{"compound": "FeNi", "space_group": "Pm-3m, no. 221", "method": "MS2", "density of states within about 0.2 eV of the Fermi level [states/eV per atom]": 1.090, "mean Fermi velocity [10⁵ m/s]": 3.499, "spin polarisation near the Fermi level [%]": -70.05, "largest spin moment on one atom [μB]": 2.932, "experiment": "Fe0.5Ni0.5 (alloy, Fm-3m): ordered moment = 2.54 μB (single crystal, for Fe, 300 K, disordered, neutron scattering)"}
{"compound": "LiMgF2", "space_group": "P4/mmm, no. 123", "system": "at 10 GPa", "method": "WC", "density of states within about 0.2 eV of the Fermi level [states/eV per atom]": 0.208, "mean Fermi velocity [10⁵ m/s]": 4.516}
{"compound": "EuZn2Sb2", "space_group": "P-3m1, no. 164", "system": "at 6 GPa", "method": "DFT-PBE", "calculated band gap [eV]": 0.00, "experiment": "EuZn2Sb2 (P-3m1) at ambient pressure: band gap = 0.45 eV (295 K)"}
{"compound": "YHf2Zr", "space_group": "Pmm2", "system": "+3.6% uniaxial strain along [001]", "method": "DFT-r2SCAN", "density of states within about 0.2 eV of the Fermi level [states/eV per atom]": 0.831, "mean Fermi velocity [10⁵ m/s]": 2.924, "energy relative to the unstrained cell [meV/atom]": 10.80, "uniaxial stress, positive in tension [GPa]": 3.763}
{"compound": "FeO4", "space_group": "C2/c, no. 15", "method": "r2SCAN+D3(BJ)", "density [g/cm³]": 3.140, "mean distance to the nearest neighbour [Å]": 1.592, "lattice constant a [Å]": 8.762, "lattice constant b [Å]": 4.121, "lattice constant c [Å]": 7.861, "β of the conventional cell [°]": 116.7}
{"compound": "ZrSnSe4", "system": "two-dimensional crystal", "method": "DFT (LDA)", "mean distance to the nearest neighbour [Å]": 2.668, "height between the outermost atoms [Å]": 3.184, "lattice constant a [Å]": 3.684, "lattice constant b [Å]": 6.645, "mean distance from the Se site to its 3 nearest neighbours [Å]": 2.688}
{"compound": "lead(II) titanate", "space_group": "Amm2, no. 38", "method": "DFT-PBE", "volume [Å³ per atom]": 13.1, "experiment": "PbTiO3 (P4mm): volume = 12.63 Å³/atom (diffraction)"}
{"compound": "wurtzite aluminium arsenide", "system": "-3% biaxial strain in the (0001) plane", "method": "DFT-PBEsol", "static dielectric constant": 11.3, "experiment": "unstrained AlAs (zincblende, F-43m): static permittivity = 10.1 (300 K)"}
{"compound": "ordered In0.25Al0.75P", "space_group": "R3m, no. 160", "method": "DFT-PBE", "electron effective mass [electron masses]": 0.35}
{"compound": "MgZnSeTe", "space_group": "Pmm2, no. 25", "method": "DFT-PBEsol", "remark": "without LO-TO splitting", "highest zone-center phonon [cm⁻¹]": 285}
{"compound": "Al6PAs5", "space_group": "P3m1, no. 156", "system": "on the lattice of Ga6PAs5", "method": "DFT (LDA)", "mean distance to the nearest neighbour [Å]": 2.404, "mean distance from the Al site to its 4 nearest neighbours [Å]": 2.413}
{"compound": "Ga4PBiSb2", "space_group": "I-4, no. 82", "method": "PET-OMat-S (machine-learned potential)", "lowest optical phonon at the zone centre (negative if imaginary) [cm⁻¹]": 49.62}
{"compound": "platinum(IV) selenide", "system": "two-dimensional crystal", "method": "GFN1-xTB (tight binding)", "mean in-plane Young's modulus of the sheet [N/m]": 46.34}
{"compound": "InGa3Se2S2", "space_group": "P3m1, no. 156", "system": "+3.6% biaxial strain in the (10-10) plane, other dimensions held", "method": "MACE-MPA-0+D3(BJ) (machine-learned potential)", "energy relative to the unstrained cell [meV/atom]": 14.68, "mean in-plane stress, positive in tension [GPa]": 2.283}
{"compound": "MgZnSn2O6", "space_group": "R3, no. 146", "method": "DFT-r2SCAN", "electron effective mass [electron masses]": 0.27}
{"compound": "magnesium germanium nitride", "space_group": "R3m, no. 160", "method": "DFT-PBE", "remark": "doubtful: it includes the strain energy of another functional's geometry", "formation energy [eV per atom]": -0.36}